Computed values

DFT-PBEsol run on tetragonal BaO₆SrVY (I4̄, No. 82) finished: computed lowest direct bandgap = 1.679 eV
hybrid DFT (HSE06) run on monoclinic BiMgN₄SbZn (Pc, No. 7) (remark: doubtful: the k-points may have missed a band edge, or a crossing of bands) finished: computed lowest direct bandgap = 2.301 eV
GLLB-SC run on monoclinic ordered Hf₀.₅Zr₀.₅Mo₂O₈ (C2, No. 5), at p = 20 GPa finished: computed lowest direct bandgap = 4.752 eV
PBE0 run on rhombohedral H₆RhY (R3̄m, No. 166) finished: computed lowest direct bandgap = 3.674 eV
mBJ run on monoclinic ordered InP₀.₅As₀.₅ (Pm, No. 6) finished: computed lowest direct bandgap = 0.996 eV
DFT (r2SCAN) run on tetragonal ordered AgIn₀.₅Ga₀.₅Se₂ (I4̄, No. 82) finished: computed lowest direct bandgap = 1.767 eV; vs experiment: AgIn0.5Ga0.5Se2 (alloy, I-42d): band gap 1.4 eV (optical transmission edge)
vdW-DF2 run on tetragonal Al₂PbS₄ (I422, No. 97) finished: computed lowest direct bandgap = 2.224 eV
rVV10 run on C3H9IGe (P21/m), on the lattice of C3H9ISn finished: computed lowest direct bandgap = 3.883 eV
DFT-PBEsol run on monoclinic Mg₂Se₅TeZn₄ (Cm, No. 8), -1% (100) biaxial strain finished: computed lowest direct bandgap = 0.970 eV
DSH run on tetragonal AsNa₂O₄Tl (I4̄2m, No. 121), lattice parameters set to Na₂TlPO₄ values finished: computed lowest direct bandgap = 5.711 eV
DFT-PBEsol run on monoclinic BrMgSbTe₂ (C2/m, No. 12) finished: computed lowest direct bandgap = 1.343 eV
B1WC run on RaAs2O6 (P-31m), +1.6% uniaxial strain along [1-100] finished: computed lowest direct bandgap = 5.176 eV
mBJ run on monoclinic Al₂O₇Si₂ (P2₁/c, No. 14) finished: computed lowest direct bandgap = 7.321 eV
GW (G0W0 from r2SCAN) run on Zr3S5Se (R3) finished: computed lowest direct bandgap = 2.306 eV
hybrid DFT (HSE06) run on rhombohedral Al₅AsIn₂P₆ (R3m, No. 160), +0.75% (112̄0) biaxial strain finished: computed lowest direct bandgap = 2.651 eV, energy relative to the unstrained structure = 1.288 meV/atom, average in-plane normal stress (+ tensile, − compressive) = 1.256 GPa
r2SCAN+rVV10 run on orthorhombic PZO, +1% (001) biaxial strain finished: computed lowest direct bandgap = 3.257 eV
hybrid DFT (HSE06) run on monoclinic ClHgI (P2₁/m, No. 11), lattice parameters set to CdClI values finished: computed lowest direct bandgap = 2.333 eV
HSE12 run on trigonal magnesium niobate (P3̄1m, No. 162) finished: computed lowest direct bandgap = 5.352 eV; vs experiment: MgNb2O6 (Pbcn): optical gap 4.2 eV (single crystal, 15 K, optical absorption edge)
HSE06+D3 run on trigonal F₂O₆P₂Si (P3̄, No. 147), biaxially strained by +1.5% in the (0001) plane, cell otherwise fixed finished: computed lowest direct bandgap = 8.615 eV, energy relative to the unstrained structure = 1.716 meV/atom, average in-plane normal stress (+ tensile, − compressive) = 2.191 GPa
mTASK run on triclinic C₆H₁₀Cl₄N₄Pd (P1̄, No. 2) finished: computed lowest direct bandgap = 2.667 eV
vdW-DF2 run on triclinic Ag₂BaSe₃SnTe (P1, No. 1), biaxially strained by -3% in the (001) plane, cell otherwise fixed finished: computed lowest direct bandgap = 0.249 eV
r2SCAN0 run on orthorhombic magnesium indium oxide (Cmce, No. 64) finished: computed lowest direct bandgap = 3.325 eV
DFT-PBEsol run on monoclinic BaF₆S (C2, No. 5) finished: computed lowest direct bandgap = 4.423 eV
rSCAN run on trigonal AlIn₃N₆Sc₂ (P3m1, No. 156) finished: computed lowest direct bandgap = 1.872 eV